Simulation summary

DFT-PBEsol predicts that Cs₂PdCdBr₆ in I4/mmm (remark: doubtful: two programs disagree under PBEsol) has a reflectance at 589 nm of 21.36 %.
rev-vdW-DF2 gives SiBr3 in R-3 a volume of 33.3 Å³ per atom. When SiBr3 (C2/m) is measured, the volume is 33.76 Å³/atom (173 K, diffraction).
DFT (r2SCAN) predicts that Rb₄HgP₂ in R3̄m has a density of 3.561 g/cm³, a mean distance to the nearest neighbour of 3.003 Å, a lattice constant a of 5.926 Å, a lattice constant c of 27.80 Å and a mean distance from the Rb site to its first shell of neighbours of 3.797 Å.
DFT (r2SCAN) gives Y₄PSe₂Te in P2/m a volume of 25.1 Å³ per atom.
DFT (r2SCAN) predicts that Sr₆IrO in P3̄1m (+1.6% [0001] uniaxial strain) has a lattice constant a of 7.211 Å, a lattice constant c of 7.231 Å, a density of 3.743 g/cm³, a mean distance to the nearest neighbour of 2.715 Å, a shortest distance from Ir to its first shell of neighbours of 2.881 Å and a longest distance from Ir to its first shell of neighbours of 2.881 Å.
DFT (r2SCAN) predicts that ScCr₄C₄ in I4/m (pressure: 2 GPa) has a density of states within about 0.2 eV of the Fermi level of 0.740 states/eV per atom.
hybrid DFT (HSE06) gives CsGaTe₂ in Ama2 a calculated band gap of 2.30 eV.
DFT (r2SCAN) gives B₅PAs₄ in R3m a calculated smallest direct gap of 2.796 eV.
PET-OMat-S (machine-learned potential) predicts that ZnS in P63mc (+2% biaxial strain in the (0001) plane) has an energy relative to the unstrained cell of 7.235 meV/atom and a mean in-plane stress, positive in tension of 2.793 GPa.
PET-OMAD-S (machine-learned potential) gives TiZrCN in R3m (-0.8% [11̄00] uniaxial strain) a volume of 10.9 Å³ per atom.
EAM (force field) gives Co₂Pd₆Ni in Fmmm ((001)-plane biaxial strain: -1.5%) an energy relative to the unstrained cell of 3.492 meV/atom and a mean in-plane stress, positive in tension of -2.812 GPa.
MACE-MPA-0 (machine-learned potential) gives Mg₂Cd₂S₃Se in P4/mmm (remark: without LO-TO splitting) a highest zone-center phonon of 247 cm⁻¹.
hybrid DFT (HSE06) predicts that RuNi₂Al₃ in P3̄m1 ((112̄0) biaxial strain, ε_∥ = +1.5%, ε_⊥ = 0) has a density of states within about 0.2 eV of the Fermi level of 0.357 states/eV per atom, an energy relative to the unstrained cell of 7.250 meV/atom and a mean in-plane stress, positive in tension of 6.006 GPa.
DFT (r2SCAN) gives Cd₄SSe₃ in Pmm2 a density of 5.340 g/cm³, a mean distance to the nearest neighbour of 2.602 Å, a lattice constant a of 4.292 Å, a lattice constant b of 8.590 Å, a lattice constant c of 6.062 Å and a mean distance from the Cd site to its 4 nearest neighbours of 2.628 Å.
r2SCAN+SOC predicts that Hf3Nb3Pt2 in Pmm2 has a volume of 18.2 Å³ per atom.
HLE17 predicts that C₂₀H₁₆Cl₄Cu₄As₄ in P1̄ has a calculated smallest direct gap of 1.784 eV.
r2SCAN+D3(BJ)-ATM gives C₅H₄Cl₂OS₂ in C2/c a formation energy of -0.25 eV per atom.
PET-OMAD-S (machine-learned potential) gives Mg3Sn2S3Te2 in R3m a formation energy of -0.83 eV per atom.
DFT-PBEsol gives Ti₂Ag₅ in R3̄m (pressure: 12 GPa) a calculated band gap of 0.00 eV.
MACE-MPA-0 (machine-learned potential) gives Ti₆GeSb in Pm3̄ a formation energy of -0.40 eV per atom.
DFT (r2SCAN) predicts that SnNi₃Au₃In₃ in P3m1 has a volume of 19.1 Å³ per atom.
SCAN+rVV10 gives Rh₄Sb₄SeS₃ in R3 ((0001)-plane biaxial strain: -1.5%) a hole mass (harmonic mean over directions) of 0.362 m_e.
DFT (r2SCAN) predicts that LiLaSe2 in R-3m has a hole mass (harmonic mean over directions) of 0.897 m_e, a shear modulus (Hill average) of 19.46 GPa, a Young's modulus (Hill average) of 49.98 GPa, an elastic constant C11 of 81.05 GPa and an elastic constant C12 of 28.80 GPa.
PET-MAD-S 1.6 (machine-learned potential) predicts that Ta₃Nb₇ in C2/m ((010) biaxial strain, ε_∥ = +1%, ε_⊥ = 0) has an energy relative to the unstrained cell of 2.740 meV/atom and a mean in-plane stress, positive in tension of 2.370 GPa.